Computed values

According to DFT (PBEsol), SrPt₄Ga₂ in P4₂/mnm, #136 has a formation energy of -0.74 eV per atom.
According to PET-MAD-S 1.6+D3(BJ) (machine-learned potential), Hg3CdTe4 in Pc has a formation energy of -0.28 eV per atom.
At the rev-vdW-DF2 level, AlGeS₃ in P-31m, #162 shows a formation energy of -0.77 eV per atom.
At the DFT (PBEsol) level, LaLu₂NiAl₃Ge₂ in Amm2, #38 shows a formation energy of -0.72 eV per atom.
According to DFT (PBEsol), Ba3SrZr2S4Te4 in Amm2 has a formation energy of -1.74 eV per atom.
According to PET-MAD-S 1.6 (machine-learned potential), Ga₈P₂As₄BiSb in I-42m, #121 has a formation energy of -0.34 eV per atom.
According to vdW-DF-cx, LiAgAl₂Sn₂Se₈ in Imm2, #44 (remark: doubtful: it includes the strain energy of another functional's geometry) has a formation energy of -0.61 eV per atom.
According to rMS-RPBEl, Ti₂W₂AlC₃ in P6₃mc, #186 (remark: doubtful: it includes the strain energy of another functional's geometry) has a formation energy of -0.49 eV per atom.
According to hybrid DFT (HSE06), Mn₂TiS₄ in Cm, #8 (remark: doubtful: it includes the strain energy of another functional's geometry) has a formation energy of -0.77 eV per atom.
According to DFT-LDA, Cu₂ZnSiS₃Te in Cm, #8 (remark: doubtful: it includes the strain energy of another functional's geometry) has a formation energy of -0.45 eV per atom.
According to DFT-LDA, HfZrNb₂Se₆Te₂ in Pm, #6 (remark: doubtful: it includes the strain energy of another functional's geometry) has a formation energy of -0.97 eV per atom.
At the PET-OMat-S (machine-learned potential) level, Cs₂UI₄Br₂ in I4/mmm, #139 shows a formation energy of -1.51 eV per atom.
At the vdW-DF2 level, FeNi₂W in P4/mmm, #123 (remark: doubtful: it includes the strain energy of another functional's geometry) shows a formation energy of 0.09 eV per atom.
According to SG4, Nb₂Sn₃S₇Se₃ in Cm, #8 (remark: doubtful: it includes the strain energy of another functional's geometry) has a formation energy of -0.57 eV per atom.
At the hybrid DFT (HSE06) level, Sc₃Zn₂Ga in P4/mmm, #123 (remark: doubtful: it includes the strain energy of another functional's geometry) shows a formation energy of -0.50 eV per atom.
According to SevenNet-l3i5 (machine-learned potential), Cs₂CeIBr₅ in Cm, #8 has a formation energy of -1.80 eV per atom.
According to r²SCAN+D3(BJ), Ta₂NbSe₆H₃ in Cm, #8 has a formation energy of -0.87 eV per atom.
According to PET-OMAD-S (machine-learned potential), MgCdZnS3 in P63mc has a formation energy of -0.94 eV per atom.
At the hybrid DFT (HSE06) level, Ta₂Nb₂Mn in I4/mmm, #139 (remark: doubtful: it includes the strain energy of another functional's geometry) shows a formation energy of 0.20 eV per atom.
At the r²SCAN+D3(BJ) level, a nanosheet of CdSbO₂F in P2₁/m, #11 (1 layer) shows a formation energy of -1.52 eV per atom.
According to SevenNet-0 (machine-learned potential), T-yttrium niobate has a formation energy of -3.13 eV per atom.
According to PET-OMat-S (machine-learned potential), Co4Al3Ga5 in P-43m has a formation energy of -0.22 eV per atom.
At the mBEEF level, Cd3Hg2S2Te3 in R3m (remark: doubtful: it includes the strain energy of another functional's geometry) shows a formation energy of -0.43 eV per atom.
At the SevenNet-l3i5 (machine-learned potential) level, Cd₂HgMg₂S₄Se in Imm2, #44 shows a formation energy of -0.72 eV per atom.
As measured, KNbO3 (orthorhombic perovskite, Amm2) has a formation enthalpy of -1336 kJ/mol, or -2.769 eV/atom (powder, 298 K, oxide melt solution calorimetry with thermochemical cycle). According to SevenNet-0 (machine-learned potential), potassium niobate (KNbO₃) in R-3, #148 has a formation energy of -2.46 eV per atom.
At the MACE-MPA-0 (machine-learned potential) level, LiCd2GaSe4 in I-42m shows a formation energy of -0.78 eV per atom.
At the PET-OMAD-S (machine-learned potential) level, Zr5Sc3Pb8 in Cm shows a formation energy of -0.24 eV per atom.
At the DFT (PBEsol) level, Fe₂NiZnN in P4/mmm, #123 shows a formation energy of -0.21 eV per atom.
At the hybrid DFT (HSE06) level, Pd₆InBi₂ in P-62m, #189 (remark: doubtful: it includes the strain energy of another functional's geometry) shows a formation energy of -0.54 eV per atom.
At the MACE-MPA-0 (machine-learned potential) level, Nb6Zr2VCr3 in Cmmm shows a formation energy of 0.15 eV per atom.
According to GAM, Y₅Ir₄Ni in P4/mmm, #123 (remark: doubtful: it includes the strain energy of another functional's geometry) has a formation energy of -0.48 eV per atom.
According to N12, ytterbium hexaboride (YbB₆) in Pm-3m, #221 (remark: doubtful: it includes the strain energy of another functional's geometry) has a formation energy of -0.40 eV per atom.